Calculated properties

formula	space group	case	measured	method	computed direct band gap [eV]
Li5NaP2	P3m1	+2% biaxial strain in the (0001) plane	-	HSE06@PBE	2.523
MoWO6	P4cc	-	-	HSE06@PBE	2.429
Zn5S3SeTe	Imm2	-1% biaxial strain in the (001) plane	-	PBEsol	1.084
Y2GeSiO7	Cm	-1.5% uniaxial strain along [001]	-	HSE06@PBE	6.280
SnSSe	P3m1	-	-	PBE0	2.245
Li2CO3	P63/mcm	-	Li2CO3 (C2/c): optical gap 7.5 eV (roughly, between 7.1 and 7.6 eV by the onset's assumed shape, at 295 K, by reflection electron energy loss spectroscopy)	PBE	4.217
chalcopyrite CdSiAs2	I-42d	-	band gap 1.6 eV	B3LYP	1.440
TiZrSr2O6	P4/mmm	-	-	HSE06	3.715